Calculated properties

When CuLaP (space group P63/mmc) is calculated with r2SCAN, the single-crystal elastic constant C33 is 164.9 GPa, the single-crystal elastic constant C44 is 66.71 GPa, the Poisson's ratio (Voigt–Reuss–Hill average) is 0.228, the polycrystalline longitudinal elastic wave velocity vl is 5.466 km/s, the transverse wave speed cT in a polycrystalline solid is 3.246 km/s and the ΘD (elastic) is 394.3 K.

We ran r2SCAN on Al6AsNP4 (space group P3m1) (under 4 GPa) and found that its strong-absorption onset (α = 10 μm⁻¹) is 3.798 eV, its reflectivity R(λ = 589 nm) is 24.81 %, its n at 589 nm is 2.983, its extinction coefficient k at 589 nm is 0.071, its n at 193 nm is 1.943 and its extinction coefficient k at 193 nm is 2.779.

We ran r2SCAN on AsCu3S4 (space group P-43m) (uniaxial strain ε = +3% along [001]) and found that its average DOS within approximately ±0.2 eV of the Fermi level is 0.282 states/eV per atom, its ΔE vs. the undeformed cell is 3.005 meV/atom and its stress along the uniaxial loading direction (positive for tension) is 1.723 GPa.

When Au8MgZn2 (space group C2/m) is calculated with HSE06, the E_form is -0.26 eV per atom.

When Au5Mn (space group Pmmn) ((100) in-plane biaxial strain of -2.4%) is calculated with PBEsol, the maximum distance from Mn to its first-shell neighbors is 2.874 Å and the strain component in the direction normal to (100) is 4.276 %.

When Sc3SbTe2 (space group C2/m) (C2/m order) is calculated with PET-OMat-S (machine-learned potential), the transverse wave speed cT in a polycrystalline solid is 2.269 km/s and the ΘD (elastic) is 255.7 K.

We ran r2SCAN on F6MgTc (space group R-3) (remark: doubtful: two programs disagree under PBEsol) and found that its a is 5.093 Å.

When Ba2BiO6Sc (space group R-3) is calculated with PBEsol, the atomic volume is 14.6 Å³/atom.

When WRu6Si5 (space group Cmmm) is calculated with optB86b-vdW, the average DOS within approximately ±0.4 eV of the Fermi level is 0.673 states/eV per atom.

When Pd4Ag2Au (space group Immm) is calculated with HSE06, the E_form is -0.11 eV per atom.

When AuPt (space group R-3m) is calculated with r2SCAN, the average DOS within approximately ±0.2 eV of the Fermi level is 0.516 states/eV per atom and the mean Fermi velocity ⟨vF⟩ is 7.197 10⁵ m/s.

When AlBa2NbO6 (space group Fm-3m) ((111) in-plane biaxial strain of +2%) is calculated with HSE06, the computed E_gap is 4.43 eV.

When C40 Si2Ta is calculated with WC, the average DOS within approximately ±0.2 eV of the Fermi level is 0.368 states/eV per atom.

In experiments on ErO4Ta (P2/c), the volume is 12.17 Å³/atom (diffraction). We ran PBEsol on M'-fergusonite ErO4Ta and found that its atomic volume is 12.0 Å³/atom.

When Mg3S4Se2Zn3 (space group P3m1) (uniaxial strain ε = +1% along [1-100]) is calculated with SCAN, the computed Eg (direct) is 2.437 eV.

We ran r2SCAN on BiHfPd (space group P-62m) and found that its atomic volume is 20.8 Å³/atom.

We ran PBEsol on cubic NTa (under 7.5 GPa) and found that its average DOS within approximately ±0.2 eV of the Fermi level is 0.397 states/eV per atom and its mean Fermi velocity ⟨vF⟩ is 10.16 10⁵ m/s.

We ran HSE06 on Nb4Ni9Ti2 (space group P-1) (remark: doubtful: it includes the strain energy of another functional's geometry) and found that its energy relative to the ordered Cm structure is -0.218 meV/atom.

When AlBaGa2Zn (space group Imm2) is calculated with PBEsol, the bulk modulus B0 is 56 GPa.

Experimentally, Ar (Fm-3m) has a band gap of 14.2 eV (exciton series limit in absorption and reflection). When fcc Ar (space group Fm-3m) is calculated with HSEsol, the computed E_gap is 10.17 eV.

Experiment gives unstrained BaO3Ti (P4mm) a volume of 12.85 Å³/atom (diffraction). We ran rigid-ion Morse (force field) on tetragonal BaO3Ti (space group P4mm) (uniaxial strain ε = -2.4% along [110]) (remark: doubtful) and found that its atomic volume is 12.7 Å³/atom.

When Mg3Si2Y3Zn (space group P-62m) is calculated with LDA, the atomic volume is 20.3 Å³/atom.

When ZnIn2SnN4 (space group Pm) is calculated with PET-MAD-S 1.6 (machine-learned potential) (remark: without LO-TO splitting), the highest optical phonon frequency at Γ is 626 1/cm.

As measured, unstrained GeMn3 (D0_22, I4/mmm) has a saturation moment per atom of 0.23 μB (298 K, composition Mn3.4Ge). We ran LAK on D019 GeMn3 (uniaxial strain ε = -0.75% along [0001]) and found that its net magnetization is 2.68 μ_B/atom.